Simulation summary

crystal; symmetry; case; theory; result; measured
Cu2HgSiS4; I-42m; P = 2 GPa; r²SCANh; calculated lowest direct bandgap 1.490 eV; -
BiAlB2O6; C2; shear strain of +3.38% between the [100] and [010] directions; PBE0@PBE; calculated lowest direct bandgap 6.694 eV; -
CsAuS2O8; P-1; -; GW (G0W0@HSE06); calculated lowest direct bandgap 5.683 eV; -
Pt2NiPdO8; P-1; -; r²SCAN+rVV10; calculated lowest direct bandgap 0.769 eV; -
B7As3Sb4; R3; -3.6% biaxial (0001) strain at constant perpendicular cell length; HSE06; "calculated lowest direct bandgap 2.339 eV; directional harmonic mean hole mass ⟨1/mh*⟩⁻¹ 0.238 m_0; mean in-plane normal stress in the tension-positive convention -14.20 GPa"; -
Pb4SnSe2Te3; R-3m; +1.5% biaxial strain in the (0001) plane; r2SCAN; calculated lowest direct bandgap 0.669 eV; -
In2Si2O7; P21/m; -; r2SCAN; calculated lowest direct bandgap 3.278 eV; -
Ti4Rh4Bi3As; P-43m; -; HSE06; "calculated lowest direct bandgap 1.349 eV; median of the optical transition energies 3.727 eV"; -
CSe2; P42/mnm; at 0.5 GPa; r²SCANh; calculated lowest direct bandgap 2.836 eV; -
CuCNS; P63mc; -; r²SCAN0; calculated lowest direct bandgap 4.548 eV; CuCNS (rhombohedral beta-CuCNS, R3m): smallest direct gap = 3.84 eV (film, UV-vis absorption)
MgZn3SeTe3; R3m; -; GW (G0W0@r²SCAN); calculated lowest direct bandgap 2.690 eV; -
AlGaP2Te4Se4; P1; +1% uniaxial strain parallel to [100]; HISS; calculated lowest direct bandgap 1.772 eV; -
ScGeNO2; I212121; on the lattice of ScHfNO2; HSE06; "calculated lowest direct bandgap 1.937 eV; directional harmonic mean hole mass ⟨1/mh*⟩⁻¹ 1.224 m_0"; -
AgCuIn2Se4; I-42m; -; HSEsol; calculated lowest direct bandgap 0.505 eV; AgCuIn2Se4 (alloy, I-42d): band gap = 1.09 eV (film, 300 K, optical transmission)
Pb3SeSI2; Cm; -; HSE06; calculated lowest direct bandgap 1.966 eV; -
B2S2O9; C2; P = 3 GPa; r²SCAN+D3(BJ); calculated lowest direct bandgap 8.211 eV; -